First-principles data

| Formula | Space group | Case | measured | Theory | Remark | Result |
|---|---|---|---|---|---|---|
| Zr2GeC MAX phase | P63/mmc | - | - | GGA-PBEsol | - | DOS near E<sub>F</sub> (about ±0.2 eV) 0.353 states/eV per atom |
| NZr | P6<sub>3</sub>/mmc | - | - | LAK | doubtful: the k-mesh, or the interpolation on it, may be too coarse | DOS near E<sub>F</sub> (about ±0.2 eV) 0.270 states/eV per atom; mean carrier speed at the Fermi energy 4.824 10⁵ m/s |
| Al<sub>6</sub>MoNb | P4/mmm | - | - | LDA+SOC | - | DOS near E<sub>F</sub> (about ±0.2 eV) 0.508 states/eV per atom |
| C<sub>2</sub>W<sub>2</sub>Zr | Immm | - | - | rev-vdW-DF2 | - | DOS near E<sub>F</sub> (about ±0.2 eV) 0.468 states/eV per atom |
| Sb<sub>4</sub>SeTe<sub>5</sub> | Imm2 | - | - | HSE | - | DOS near E<sub>F</sub> (about ±0.2 eV) 0.556 states/eV per atom |
| O<sub>3</sub>RuSr | I4/mcm | biaxially strained by +2.4% in the (100) plane | O3RuSr (Pnma): ordered moment = 1.4 μB (for Ru, at a low temperature, by neutron diffraction, on a powder) | r²SCAN | - | DOS near E<sub>F</sub> (about ±0.2 eV) 0.277 states/eV per atom; spin polarisation in the vicinity of the Fermi level -73.89 %; maximum local spin moment 1.480 μ_B; average of the two in-plane principal stresses (tension taken as positive) 6.911 GPa |
| MoNi<sub>7</sub> | P-6m2 | biaxially strained by -0.5% in the (0001) plane | - | DFT-LDA | - | DOS near E<sub>F</sub> (about ±0.2 eV) 1.083 states/eV per atom; strain energy per atom 0.853 meV/atom; average of the two in-plane principal stresses (tension taken as positive) -2.587 GPa |
| Li<sub>3</sub>Pt<sub>7</sub> | C2/m | - | - | r²SCAN | - | DOS near E<sub>F</sub> (about ±0.2 eV) 0.561 states/eV per atom |